Q: What does GFN1-xTB (tight binding) give for ordered Si0.5Ge0.5 [Cc] ((010) biaxial strain, ε∥ = -3%, ε⊥ = 0)?
A: The strain energy Es is 26.13 meV/atom and the average in-plane stress (tensile positive) is -6.453 GPa.

Task: estimate the rSCAN result for Mn2P2S3Se3 [Cm] ((001) biaxial strain, ε = -1.5%).
Answer: largest local magnetic moment (spin contribution) 4.227 μ_B
Measurements on unstrained MnPS1.5Se1.5 (alloy, layered rhombohedral, MnPSe3 type, R-3) find an ordered moment of 4.37 μB (for Mn, 15 K, neutron magnetic PDF).

Task: estimate the HSE06@PBE result for La2Y2N3F3 [Pm].
Answer: calculated band gap 2.3 eV

Task: estimate the PBE+D3(BJ) result for TiSiS2 [Pmm2] (under uniaxial strain of +0.5% in the [100] direction).
Answer: Fermi-level density of states 0.185 states/eV per atom, Fermi velocity averaged over the Fermi surface 4.354 10⁵ m/s, strain energy Es 0.163 meV/atom and stress along the uniaxial loading direction (positive for tension) 0.638 GPa

Q: What does HSE03 give for MnZn [Pm-3m]?
A: The net magnetization is 1.9 μ_B/atom.

Q: What does HSE06@PBE give for a two-dimensional crystal of ordered SnS1.25Se0.75 (biaxial strain ε∥ = +2.4%)?
A: The calculated lowest direct bandgap is 1.881 eV.

Q: What does GGA-PBE give for Al2S3 [R-3c] (-3% biaxial strain in the (0001) plane)?
A: The strain energy Es is 22.16 meV/atom and the average in-plane stress (tensile positive) is -6.975 GPa.

Q: What does GGA-PBE give for CaCu3Zn2 [Cmmm] ((010) biaxial strain, ε = -1%)?
A: The calculated band gap is 0.0 eV.

Q: What does PET-OMat-S (machine-learned potential) give for Fe2Co3Ni3 [P-4m2] (-0.5% biaxial strain in the (001) plane)?
A: The strain energy Es is 0.323 meV/atom and the average in-plane stress (tensile positive) is -0.956 GPa.

Q: What does GGA-PBE give for B1 LiCl (under uniaxial strain of +2% in the [111] direction)?
A: The strain energy Es is 1.284 meV/atom and the stress along the uniaxial loading direction (positive for tension) is 1.196 GPa.

Task: estimate the GGA-PBE result for ordered Hf0.5Ti0.5O2 [P21/c] (under uniaxial strain of +1% in the [100] direction).
Answer: calculated band gap 2.2 eV
Measurements on Hf0.5Ti0.5O2 (orthorhombic, Pbcn) find an optical gap of 3.42 eV (film, annealed, indirect allowed transition, XPS Hf:Ti 0.38:0.62, optical absorption).

Q: What does GGA-PBE give for TaNbAsP [Pmm2] ((001) biaxial strain, ε = -0.75%)?
A: The strain energy Es is 2.246 meV/atom and the average in-plane stress (tensile positive) is -2.658 GPa.

Task: estimate the revPBE result for LuGa2AlO6 [Cm].
Answer: calculated band gap 2.8 eV

Q: What does PET-OMat-S (machine-learned potential) give for Ba2ZrTiS6 [P-3m1]?
A: The lowest zone-center optical phonon frequency (negative if imaginary) is -145.3 cm-1.

Task: estimate the MACE-MPA-0 (machine-learned potential) result for InGa2AsSb2 [P3m1] (shear strain of +0.75% between the [0001] and [1-100] directions).
Answer: strain energy Es 0.103 meV/atom and τ 0.146 GPa

Q: What does HSE06@PBE give for BiSbSeTe2 [P1] (shear strain of +4.5% between the [100] and [001] directions)?
A: The calculated lowest direct bandgap is 0.443 eV.

Task: estimate the GGA-PBE result for Cs2Au2I3Cl3 [Fmm2] (under uniaxial strain of +1.2% in the [001] direction).
Answer: longest Au–X distance (X = first-shell neighbor) 2.715 angstrom and average lateral strain -0.226 %

Task: estimate the PET-OMat-S (machine-learned potential) result for Al3BN4 [P3m1] (6 GPa).
Answer: cell volume per atom 9 Å^3/atom

Task: estimate the PET-OMat-S (machine-learned potential) result for a two-dimensional crystal of Ge2MnTe4 (remark: doubtful: it includes the strain energy of another functional's geometry).
Answer: formation energy -0.1 eV/atom

Q: What does GGA-PBEsol give for ordered Hf0.5Ti0.5N [P-6m2] ((11-20) biaxial strain, ε = -3%)?
A: The calculated band gap is 0.0 eV.

Task: estimate the PBE0 result for ordered CuCl0.5I0.5 [P3m1].
Answer: calculated lowest direct bandgap 2.252 eV

Task: estimate the GGA-PBE result for AgPd [P3m1] ((11-20) biaxial strain, ε∥ = +2.4%, ε⊥ = 0).
Answer: mean nearest-neighbor separation 2.846 angstrom, shortest bond length from Pd to its first coordination sphere 2.846 angstrom and longest Pd–X distance (X = first-shell neighbor) 2.902 angstrom

Task: estimate the GGA-PBEsol result for GaAl2B2N5 [Cm] (under uniaxial strain of -2% in the [001] direction).
Answer: strain energy Es 3.603 meV/atom and stress along the uniaxial loading direction (positive for tension) -6.426 GPa

Q: What does rSCAN give for Pb3ZrHfSnO9 [Pm] (under uniaxial strain of +1% in the [100] direction) (remark: doubtful)?
A: The electron effective mass m* is 0.39 m₀.